Crystal & Space group & Case & Method & Remark & Result & measured \\
\hline
KLuSeTe & Pmm2 & - & PBE & - & effective mass of electrons 0.41 m_e & - \\
Cd2InGa3O8 & R-3m & - & MACE-MPA-0 (machine-learned potential) & without LO-TO splitting & top zone-centre optical mode 636 1/cm & - \\
Cr$_2$OTeBr$_2$ & Pmm2 & - & rev-vdW-DF2 & - & ΔH$_f$ -0.70 eV atom⁻¹ & - \\
MgSiN2 & P3m1 & at 3 GPa & SevenNet-0 (machine-learned potential) & - & volume 11.0 Å³/atom & - \\
IrCo2Ni & P21/m & - & PBEsol & - & unit-cell edge length a 5.058 Å; b-axis lattice constant 2.576 Å; unit cell dimension c 7.034 Å; volumetric mass density 13.37 g/cc; avg. NN distance r$_{NN}$ 2.456 Å; lattice angle β of the conventional cell 90.47 degrees & - \\
GeZrO$_3$ & Amm2 & P = 1.5 GPa & r2SCAN & - & calculated band gap E$_g$ 2.75 eV & - \\
Mg2SiO4 & Fd-3m & - & r2SCAN & - & ΔE relative to Pnma 48.39 meV per atom & - \\
Sc$_3$BSn & Pm-3m & - & PBE & - & volume 20.2 Å³/atom & volume 19.10 Å³/atom (diffraction) \\
GeSi$_7$ & I-42m & -1.5% biaxial strain in (001), no Poisson relaxation & PBE & - & calculated smallest valence-to-conduction band gap at the same k-point 0.693 eV & - \\
CuGa$_2$SnN$_4$ & P-6m2 & - & PBE+D3 & - & DOS near E$_F$ (about ±0.2 eV) 0.204 states/eV per atom & - \\
LiCrTe$_2$ & P-3m1 & - & PET-OMat-S (machine-learned potential) & - & ΔH$_f$ -0.55 eV atom⁻¹ & - \\
zirconium(IV) sulfide (ZrS$_2$) & - & sheet, uniaxial strain of -1.5% parallel to the shortest primitive vector & LDA & - & elastic strain energy 2.424 meV per atom; in-plane uniaxial stress (+ tensile, − compressive) -1.233 N/m & - \\
Ga4P3As & Amm2 & - & HSE06 & - & calculated band gap E$_g$ 1.99 eV & GaP0.75As0.25 (alloy, F-43m): band gap 2.12 eV (300 K, indirect, single-crystal epitaxial film, optical measurement) \\
In$_3$Al$_2$BN$_6$ & P31m & uniaxial strain ∥ [0001]: +0.5% & PBE & - & mean strain normal to the load axis -0.128 % & - \\
Ta$_8$C$_3$N$_5$ & Pmm2 & ordered Pmm2 structure with 46% unlike-atom pairs & PBE & - & DOS near E$_F$ (about ±0.4 eV) 0.361 states/eV per atom; relative energy taking the Pmmm atomic ordering with 58% unlike-species pairs as zero 10.14 meV per atom & - \\
Sr$_2$BN$_2$Br & R-3m & - & HSE06@PBE & - & calculated band gap E$_g$ 3.56 eV & - \\
La$_2$MoO$_6$ & P-31m & - & PET-OMat-S (machine-learned potential) & - & arithmetic mean of the Voigt and Reuss shear moduli 41.49 GPa; isotropic Young's modulus in the Voigt–Reuss–Hill (VRH) scheme 113.4 GPa; elastic stiffness c11 218.2 GPa; elastic stiffness c12 147.9 GPa; elastic stiffness c13 99.65 GPa; elastic stiffness c33 172.7 GPa & - \\
Ag$_3$SnP$_7$ & P2$_1$/m & +3% biaxial strain in (001), no Poisson relaxation & r2SCAN & - & avg. NN distance r$_{NN}$ 2.338 Å; d$_{min}$(Sn–first shell) 2.679 Å; longest Sn–neighbour distance in the first coordination sphere 2.920 Å & - \\
Mg$_2$Cd$_2$Se$_3$Te & P3m1 & - & PBE & doubtful: it includes the strain energy of another functional's geometry & ΔH$_f$ -0.84 eV atom⁻¹ & - \\
NaLiTi$_2$O$_4$ & C2/m & ε$_{biax}$ = -1% in the (001) plane & LDA & - & DOS near E$_F$ (about ±0.2 eV) 0.440 states/eV per atom & - \\
Sn$_2$FeH$_6$ & Fm-3m & - & revPBE & - & volume 10.7 Å³/atom & - \\
niobia (Nb$_2$O$_5$) & I4/mmm & - & PBE & - & volumetric mass density 3.326 g/cc; avg. NN distance r$_{NN}$ 1.911 Å; unit-cell edge length a 5.253 Å; unit cell dimension c 9.620 Å; average distance from the Nb site to its 5 nearest neighbors 1.920 Å & Nb2O5 (phase not stated): density 4.47 g/cm³ (theoretical (fully dense)) \\
Ta4NiAl11 & C222 & +2% biaxial strain in the (001) plane & SevenNet-0 (machine-learned potential) & - & elastic strain energy 8.335 meV per atom; average in-plane stress (tensile positive) 4.176 GPa & - \\
NaLaRu2O6 & Imm2 & - & optB88-vdW & - & DOS near E$_F$ (about ±0.2 eV) 0.633 states/eV per atom; spin polarization ratio near the Fermi energy -16.48 %; maximum local spin moment 1.092 μ_B & - \\
Mn2Pt3C & P4332 & - & PBE & - & unit-cell edge length a 6.844 Å & - \\
NaNbO3 & R3m & +1.5% biaxial strain in the (0001) plane & GW (G0W0 from PBE) & - & calculated band gap E$_g$ 3.90 eV & unstrained NaNbO3 (Pbcm): band gap 3.48 eV \\
niobium(IV) carbide (NbC) & P-6m2 & - & PBEsol & - & DOS near E$_F$ (about ±0.2 eV) 0.801 states/eV per atom; mean carrier speed at the Fermi energy 3.740 10⁵ m/s & - \\
Cd$_2$ZnS$_2$Se & Imm2 & uniaxial strain ∥ [100]: +3% & PBEsol & - & longest Zn–neighbour distance in the first coordination sphere 2.476 Å; mean strain normal to the load axis -1.032 % & - \\
BaCu$_2$Se$_2$ & I4/mmm & - & PBE & - & unit-cell edge length a 4.086 Å; unit cell dimension c 13.22 Å; volumetric mass density 6.357 g/cc; avg. NN distance r$_{NN}$ 2.707 Å & a = 4.04, c = 13.185 Å (diffraction) \\
ilmenite-type manganese(II) titanate & - & - & r2SCAN & - & maximum local spin moment 4.435 μ_B & ordered moment 4.6 μB (for Mn, neutron diffraction) \\
yttrium scandate (YScO$_3$) & P6$_3$/mmc & - & PBE & doubtful & harmonic mean of the directional hole effective masses 1.411 m_e & - \\
CaCdZn$_{10}$ & P6/mmm & under uniaxial strain of +3.6% in the [11-20] direction, other dimensions fixed & LDA & - & DOS near E$_F$ (about ±0.4 eV) 0.350 states/eV per atom & - \\